With r2SCAN meta-GGA, we obtain for tetragonal HfZnGa6 in P4/mmm, no. 123 a real part of the dielectric function at 633 nm of -28 and an imaginary part of the relative permittivity at 633 nm of 43.
With r2SCAN meta-GGA, we obtain for orthorhombic CaLaIrCu in Amm2, no. 38 a V/N of 24 A^3/atom.
With r2SCAN+rVV10, we obtain for monoclinic CsYInTe3 in P21/m, no. 11 a ⟨q_Bader⟩(Cs) of 0.78 e, a ⟨q_Bader⟩(Y) of 1.85 e, a ⟨q_Bader⟩(In) of 0.50 e and a ⟨q_Bader⟩(Te) of -1.04 e.
With r2SCAN meta-GGA, we obtain for C15 TmIr2 a V/N of 17 A^3/atom. In experiments on it, the volume is 17.42 Å³/atom (diffraction).